First-principles data

trigonal cadmium tin phosphide (#156), +0.5% uniaxial deformation along [11-20]
functional: PBEsol
volume: 25.4 Å³ per atom

cubic calcium zirconium oxide
functional: SevenNet-l3i5+D3(BJ) (machine-learned potential)
volume: 14.2 Å³ per atom
measured: volume 12.99 Å³/atom (diffraction)

tetragonal FePdNi6 (#123)
functional: PBEsol
volume: 11.1 Å³ per atom

trigonal Ba2ZrTiTe6 (#164)
functional: PET-OMAD-S (machine-learned potential)
volume: 31.4 Å³ per atom

Sc2InBN4 (P3m1)
functional: PET-OMAD-S (machine-learned potential)
volume: 12.6 Å³ per atom

trigonal titanium orthosilicate (#150)
functional: PBE
volume: 19.3 Å³ per atom

alpha-PbO2-type germania
functional: revPBE+D3
volume: 9.7 Å³ per atom
measured: GeO2 (P42/mnm): volume 9.26 Å³/atom (diffraction)

hexagonal cadmium telluride (#181)
functional: LDA
volume: 29.9 Å³ per atom
measured: CdTe (F-43m): volume 34.01 Å³/atom (diffraction)

rhombohedral Mg2TiGeO6 (#146), -3% biaxial strain parallel to (0001)
functional: PET-OMAD-S (machine-learned potential)
volume: 9.6 Å³ per atom

W2VCrN4 (Pmm2)
functional: PBE
volume: 9.4 Å³ per atom

orthorhombic Mg5ZnO6 (#65), -0.5% biaxial strain parallel to (001)
functional: PBEsol
volume: 9.3 Å³ per atom

orthorhombic LaNiAuTl4 (#62)
functional: PBE
volume: 24.3 Å³ per atom